Calculated properties

Formula & Symmetry & System & lab value & Method & Remark & Volume [Å³ per atom] \\
\hline
TiSiO4 & #13 & under 4 GPa & - & rigid-ion Morse (force field) & - & 10.0 \\
rhombohedral Sb & #166 & - & volume = 30.21 Å³/atom (299 K, diffraction) & PET-OMat-S (machine-learned potential) & - & 32.0 \\
Sn2Pt2S7Se & #8 & -1.5% [100] uniaxial strain & - & r2SCAN+D3(BJ) & - & 21.5 \\
filled skutterudite CeFe4P12 & #204 & - & - & PET-OMat-S (machine-learned potential) & - & 13.9 \\
CsBC7 & #38 & - & - & PET-OMAD-S (machine-learned potential) & - & 14.6 \\
GeBiSbS4 & #119 & - & - & LDA & - & 22.9 \\
1T-SnSe2 & P-3m1 & - & volume = 25.73 Å³/atom (diffraction) & PET-OMAD-S+D3(BJ) (machine-learned potential) & - & 23.3 \\
Ba2ZrSnO6 & #123 & - & - & PBE & - & 14.9 \\
BiTeBr & #62 & - & - & rVV10 & - & 34.3 \\
SnGe & Imm2 & +1% uniaxial strain along [010] & - & GFN1-xTB (tight binding) & - & 28.4 \\
RuPt2NiSi2 & #166 & - & - & PET-OMat-S (machine-learned potential) & - & 15.3 \\
InScAsCl & #160 & - & - & rev-vdW-DF2 & - & 29.3 \\
Ba2TaHfO6 & #123 & - & - & MACE-MPA-0 (machine-learned potential) & - & 14.5 \\
La2FeAlO6 & #123 & - & - & PBE & - & 11.3 \\
gamma-Si3N4 & #227 & under biaxial strain of +2.4% in the (001) plane & unstrained Si3N4 (P63/m): volume = 10.39 Å³/atom (150 K, diffraction) & PBEsol & - & 8.6 \\
Sc3PbC & #221 & - & - & r2SCAN & - & 18.9 \\
CoCu & #12 & - & - & PBE & - & 11.5 \\
Zn2FeSi & Fm-3m & - & - & PBE & not the ground state & 13.9 \\
Sr2NbWO6 & #83 & - & - & r2SCAN & - & 12.9 \\
In4Te2SeS & #156 & P3m1 chemical order, 12% hetero-pairs & - & PET-MAD-S 1.6+D3(BJ) (machine-learned potential) & - & 31.5 \\
AlB2-type LuB2 & P6/mmm & - & volume = 11.26 Å³/atom (diffraction) & PBE+rVV10L & - & 11.1 \\
MgFeO3 & R-3 & -2% biaxial strain in the (0001) plane & - & PBE & - & 9.5 \\
TiNb4C2N3 & #166 & under 5 GPa & - & PBEsol & - & 10.4 \\
BaSr2Ti3O9 & #65 & - & - & rigid-ion Morse (force field) & - & 12.3 \\
MoSTe & #156 & under biaxial strain of +1% in the (0001) plane & - & PBE+D3(BJ) & - & 20.8 \\
VCuO4 & #74 & - & - & PBE & - & 11.8 \\
TlAlCO & #186 & - & - & MACE-MPA-0 (machine-learned potential) & - & 13.8 \\
ordered InSe0.5S0.5 & #164 & - & - & r2SCAN+rVV10 & - & 27.9 \\
SnS2O6 & #205 & - & - & SevenNet-l3i5 (machine-learned potential) & - & 15.4 \\
gamma-InSe & #160 & - & - & SevenNet-l3i5+D3(BJ) (machine-learned potential) & - & 29.8 \\
Ni & Fm-3m & - & volume = 10.94 Å³/atom (diffraction) & r2SCAN & - & 10.6 \\
Zn5Se3Te2 & Imm2 & -1% uniaxial strain along [001] & - & SevenNet-0 (machine-learned potential) & - & 25.8 \\